Calculated properties

Ba2SrTeO6 (C2/m); DFT (r2SCAN); volume: 15.9 Å³/atom
CuPt-ordered InGaP2 (R3m); DFT (r2SCAN); volume: 23.0 Å³/atom
AuInGeS3 (Cmcm); DFT (r2SCAN); volume: 21.6 Å³/atom
Ga(SO4)F (C2/c); DFT (r2SCAN); volume: 11.2 Å³/atom
Ba2TaN3 (C2/c); DFT (r2SCAN); volume: 20.3 Å³/atom
CsK2Sc(PO4)2 (P-3m1); DFT (r2SCAN); volume: 14.8 Å³/atom; vs measured: volume 14.72 Å³/atom (293 K, diffraction)
Dy5Sb3 (P6_3/mcm); r2SCAN+rVV10; volume: 26.8 Å³/atom
alpha-BaCu2Se2; DFT (r2SCAN); volume: 21.7 Å³/atom; vs measured: volume 21.78 Å³/atom (diffraction)
Ba2CaIn2P4 (C2/m); r2SCAN+rVV10; volume: 26.8 Å³/atom
α-cesium antimony chloride (P-3m1); r2SCAN+rVV10; volume: 32.1 Å³/atom; vs measured: Cs3Sb2Cl9 (P321): volume 33.68 Å³/atom (diffraction)
ZrSnF6 (Fm-3m); DFT (r2SCAN); volume: 21.5 Å³/atom; vs measured: ZrSnF6 (P2/c): volume 13.83 Å³/atom (295 K, diffraction)
NbS2 (R-3m); r2SCAN+rVV10; volume: 20.0 Å³/atom
HgCdTe2 (I-42d); r2SCAN+rVV10; volume: 34.7 Å³/atom
V3S4 (C2/m); DFT (r2SCAN); volume: 16.6 Å³/atom; vs measured: volume 15.62 Å³/atom (diffraction)
cerium thioborate (Pna2_1); DFT (r2SCAN); volume: 20.8 Å³/atom; vs measured: volume 20.45 Å³/atom (298 K, diffraction)
Zn2NI (Pnma); DFT (r2SCAN); volume: 19.8 Å³/atom
LaCuZnAs2 (P3m1); DFT (r2SCAN); volume: 21.2 Å³/atom
tetragonal BiOBr (P4/nmm); r2SCAN+rVV10; volume: 20.9 Å³/atom; vs measured: volume 20.64 Å³/atom (diffraction)
EuAuP (P6_3/mmc); DFT (r2SCAN); volume: 22.0 Å³/atom; vs measured: volume 22.17 Å³/atom (diffraction)
Ce2AuP2O (P-1); DFT (r2SCAN); volume: 20.5 Å³/atom; vs measured: Ce2AuP2O (C2/m): volume 20.25 Å³/atom (293 K, diffraction)
BaS4O13 (C2/c); DFT (r2SCAN); volume: 14.6 Å³/atom
Au2TeS (Cm); r2SCAN+rVV10; volume: 24.1 Å³/atom
MgMnGa4Se8 (P-4); r2SCAN+rVV10; volume: 24.9 Å³/atom
magnesium hexafluorostannate (R-3); DFT (r2SCAN); volume: 13.4 Å³/atom
Al2Se5 (C2/m); r2SCAN+rVV10; volume: 24.9 Å³/atom
Cu3AsSe2S2 (C2); DFT (r2SCAN); volume: 19.7 Å³/atom
LaCrSe3 (Pnma); DFT (r2SCAN); volume: 22.8 Å³/atom
β-lithium gallate; DFT (r2SCAN); volume: 10.7 Å³/atom; vs measured: volume 10.75 Å³/atom (diffraction)
Al11O15N (P1); DFT (r2SCAN); volume: 9.2 Å³/atom
ZnSc4N3 (P6_3/mmc); DFT (r2SCAN); volume: 13.6 Å³/atom
CsRbHgBr4 (P2_1/m); r2SCAN+rVV10; volume: 37.3 Å³/atom
Sr5BiNi2O10 (I4/mmm); r2SCAN+U; volume: 13.8 Å³/atom